Calculated properties

PBE+D3 gives lanthanum vanadate (LaVO₄) (P2₁/c) (remark: without LO-TO splitting) a maximum zone-center phonon frequency (no LO-TO splitting) of 875 cm^-1. In experiments on it, the highest zone-centre phonon is 881 cm⁻¹ (monazite, infrared).

PBE+D3 predicts that layered lithium cobalt oxide (R3̄m) (remark: the highest of several in any direction) has a zone-center LO phonon frequency of 629 cm^-1.

r2SCAN-L gives ZrCuCsS₃ (Cmcm) a V/N of 24.0 A^3/atom.

PBEsol gives C15 Co₂Hf (Fd3̄m) a net magnetization of 0.16 μ_B/atom.

vdW-DF3-opt2 gives CuN3 (I41/a) an E_f of 0.51 eV per atom. As measured, it has a formation enthalpy of 281 kJ/mol.

HSEsol gives thorium disilicide (ThSi₂) (P6/mmm) a V/N of 19.9 A^3/atom. When ThSi2 (P6/mmm) is measured, the volume is 19.35 Å³/atom (diffraction).

r2SCANh gives anduoite (ruthenium diarsenide) an E_f of -0.53 eV per atom.

B3LYP predicts that LaIr2 (Fd-3m) has a lattice parameter a of 7.802 Å. As measured, it has a = 7.694 Å (single crystal, single-crystal X-ray diffraction).

B3LYP predicts that InTiNi₂ (Fm3̄m) has a net magnetization of 0.17 μ_B/atom.

vdW-DF2 gives marcasite-type OsAs₂ an E_f of -0.04 eV per atom.

revPBE+D3 gives Ti₄CdCu₃O₁₂ (Im3̄) a total (electronic + ionic) dielectric constant of 224.0.

HSE06 with spin-orbit coupling gives cubic yttrium oxide (Ia3̄) (on the r2SCAN structure) a calculated direct band gap of 5.67 eV. Experimentally, it has a band gap of 5.7 eV.

HSEsol gives Ni2Si (Pnma) a lattice parameter a of 5.015 Å, a length of lattice vector b of 3.619 Å and a c lattice constant of 6.886 Å. As measured, it has a = 5.009 Å (powder, X-ray diffraction, on the paper's own axes).

BLYP predicts that rhombohedral potassium iodate (R3m) (remark: of the electrons alone, at long wavelengths) has an index of refraction of 1.77 and a birefringence of 0.117. In experiments on KIO3 (triclinic, P1), the refractive index is 1.6959 (single crystal, at 589 nm, least principal value, 298 K).

AM05 gives ZnSO4·7H2O (P212121) a V/N of 9.0 A^3/atom.

PBEsol predicts that Ni3Sn-type lanthanum trialuminide (P6₃/mmc) has a lattice parameter a of 6.598 Å and a c lattice constant of 4.599 Å. Measurements on LaAl3 (P63/mmc) find a = 6.667, c = 4.616 Å (Ni3Sn type, X-ray powder diffraction).

r2SCAN0 gives Rb4Ge(P2S6)2 (C2/c) (on the r2SCAN+rVV10 structure) a calculated direct band gap of 4.12 eV.

r2SCAN+D4 gives tetragonal trinickel phosphide a Ni spin moment of 0.00 μB.

PBE0 gives Al₂Mg₃Si₃O₁₂ (Ia3̄d) (on the r2SCAN structure) a calculated direct band gap of 7.86 eV. In experiments on it, the band gap is 8.7 eV (pyrope, 300 K, normal-incidence specular reflectance).

PBEsol gives samarium scandate (SmScO₃) (Pnma) an ε_inf of 4.89.

revPBE+D3 predicts that spinel zinc gallate has an E_f of -1.74 eV per atom.

r2SCAN gives CuNb3O8 (P21/c) a lattice parameter a of 7.524 Å and a c lattice constant of 15.317 Å. In experiments on it, a = 7.536 Å (powder X-ray diffraction, on the paper's own axes).

r2SCAN+rVV10 predicts that niobium triselenide (NbSe₃) (P2₁/m) has an E_coh of 4.52 eV per atom.

r2SCAN+rVV10 gives orthorhombic silicon phosphide (Cmc2₁) a lattice parameter a of 3.518 Å, a length of lattice vector b of 20.508 Å and a c lattice constant of 13.827 Å. In experiments on it, a = 3.526, b = 20.563, c = 13.666 Å (293 K, diffraction, on the paper's own axes).

r2SCAN predicts that cobalt(II) fluoride (CoF₂) (P4₂/mnm) has a bulk modulus of 117 GPa. Measurements on it find a bulk modulus of 102 GPa.

LDA predicts that ferberite (FeWO4) (P2/c) has a lattice parameter a of 4.565 Å, a length of lattice vector b of 5.572 Å, a c lattice constant of 4.869 Å and a lattice angle β of 89.33 deg. Experimentally, FeWO4 (P2/c) has a = 4.725, b = 5.696, c = 4.95 Å (neutron powder diffraction, on the paper's own axes).

vdW-DF-cx gives VAlTe₂O₈ (P2₁/c) a V/N of 12.7 A^3/atom. In the lab, it shows a volume of 13.05 Å³/atom (298 K, diffraction).

r2SCAN+D3 predicts that rock-salt ytterbium monosulfide (Fm3̄m) (remark: the same as without the splitting, since it is a metal in r²SCAN+D3) has a maximum Gamma-point phonon wavenumber with the LO-TO correction of 237 cm^-1. In experiments on it, the zone-centre LO phonon is 272 cm⁻¹ (IR).

MS2 gives cubic strontium fluoride (Fm3̄m) a V/N of 16.2 A^3/atom. In the lab, SrF2 (Fm-3m) shows a volume of 15.54 Å³/atom (diffraction).

optB88-vdW predicts that gillespite (FeBaSi₄O₁₀) has a Fe spin moment of 3.32 μB.

PBEsol gives colquiriite LiCAF a calculated bandgap of 7.79 eV. In the lab, it shows a band gap of 12.65 eV (Li2ZrF6 type).

r2SCAN+D3 gives zircon terbium vanadate an elastic modulus C33 of 333 GPa, an elastic modulus C44 of 49.1 GPa and an elastic modulus C66 of 16.1 GPa. In the lab, it shows a C66 of 13.1 GPa.